First-principles data

Compound & Space group & Theory & Cell volume per atom [Å^3/atom] & experiment \\
\hline
hexagonal RbK₂Bi & P-6m2, No. 187 & DFT (r2SCAN) & 47 & - \\
orthorhombic dilithium sulfide & Pnma, orthorhombic & DFT (r2SCAN) & 14 & Li2S (Fm-3m): volume 15.62 Å³/atom (diffraction) \\
orthorhombic CaIrRu & Imma, orthorhombic & hybrid DFT (HSE06) & 18 & - \\
MnGaIn & Amm2 & MACE-MPA-0 (machine-learned potential) & 19 & - \\
LaAgGa2Al & I-4m2 & DFT (r2SCAN) & 20 & - \\
cubic Ba$_2$NiSbO$_6$ & Fm$\bar{3}$m, cubic & TM & 13 & - \\
rhombohedral Zr$_3$NbN$_4$ & R$\bar{3}$m, rhombohedral & PET-OMat-S (machine-learned potential) & 12 & - \\
Zn3S2Se & Cmc21 & MACE-MPA-0 (machine-learned potential) & 21 & - \\
orthorhombic Ba$_6$Al$_3$InO$_{12}$ & Amm2, orthorhombic & DFT (r2SCAN) & 15 & - \\
monoclinic RbKN$_4$ & C2/m, monoclinic & DFT (r2SCAN) & 20 & - \\
Nb2Ni & C2/m & optPBE-vdW & 16 & - \\
Hf4Ti2Si3Ge & Amm2 & PET-OMat-S (machine-learned potential) & 17 & - \\